When tetragonal Ga7P2As2Sb3 in I-4m2, No. 119 (with the lattice vectors of In7P2As2Sb3) is calculated with SCAN+rVV10, the computed band gap is 0.00 eV.
We ran HSE12 on tetragonal digallium pentatelluride in I4/m, No. 87 ([100] axis strained uniaxially by +0.75%) and found that its computed band gap is 1.86 eV. Measurements on Ga2Te5 (I4/m) find a smallest direct gap of 1.36 eV (film, optical absorption corrected for scattering).
When rhombohedral zinc zirconate in R-3, No. 148 is calculated with HSE06+BSE, the binding energy of the lowest direct exciton is 0.594 eV, the energy of the lowest bright exciton is 5.143 eV and the refractive index at 589 nm with excitons is 2.137.
When trigonal lanthanum oxytelluride in P-3m1, No. 164 is calculated with GGA-PBEsol, the computed smallest direct gap is 1.232 eV.
When rhombohedral RhCu in R-3m, No. 166 (with the lattice vectors of PtCu) is calculated with r²SCAN (remark: doubtful: the cells may be in different spin or electronic states, so their differences needn't come from the stated change), the resistivity times mean free path, ρλ (in the basal plane) is 5.599 10⁻¹⁶ Ω m² and the resistivity times mean free path, ρλ (along c) is 7.111 10⁻¹⁶ Ω m².
We ran HSE06+D3 on Sc2CF2 in R-3m (+2.25% biaxial strain in the (0001) plane) and found that its volume is 13.7 Å³/atom.
When K4Pd2S5O in Cm is calculated with optPBE-vdW, the energy of mixing from K2PdO3 and K2PdS3 in the C2/m structure is 30.74 meV/atom.
When orthorhombic In2BiPO8 in Immm, No. 71 is calculated with MACE-MPA-0+D3(BJ) (machine-learned potential), the volume is 12.0 Å³/atom.
When orthorhombic zinc orthostannate in Cmmm, No. 65 is calculated with HSE, the computed band gap is 2.48 eV.
We ran r²SCAN on cubic RhAl3 in Pm-3n, No. 223 and found that its volume is 14.5 Å³/atom.
When Sr2HfS4 in I4/mmm is calculated with HSE, the density is 4.451 g/cm³, the mean distance to the nearest neighbour is 2.591 Å, the lattice constant a is 4.885 Å, the lattice constant c is 15.07 Å and the mean distance from the Sr site to its 9 nearest neighbours is 3.306 Å.
We ran r²SCAN on Pb8SSe3Te4 in R-3m and found that its hole mass (harmonic mean over directions) is 0.128 m_e.
When Pd2AgSb in Fm-3m is calculated with HSE (remark: without LO-TO splitting), the top optical phonon is 155 cm-1.
When orthorhombic BaCdSnO4 in Pmc21, No. 26 is calculated with r²SCAN (remark: doubtful: two programs disagree under PBEsol), the hole mass (harmonic mean over directions) is 2.708 m_e.
When monoclinic zinc orthotitanate in C2/m, No. 12 (with the lattice vectors of Zn2HfO4) is calculated with DD-RSH-CAM, the computed band gap is 5.01 eV. Experimentally, unstrained Zn2TiO4 (cubic inverse spinel, Fd-3m) has an optical gap of 3.56 eV (direct Tauc plot, phase assigned within multiphase powder, diffuse reflectance Tauc plot).
We ran optB86b-vdW on monoclinic VSnSSe3 in Cm, No. 8 and found that its density of states within about 0.2 eV of the Fermi level is 0.490 states/eV per atom, its spin polarisation near the Fermi level is 71.86 % and its largest spin moment on one atom is 1.212 μB.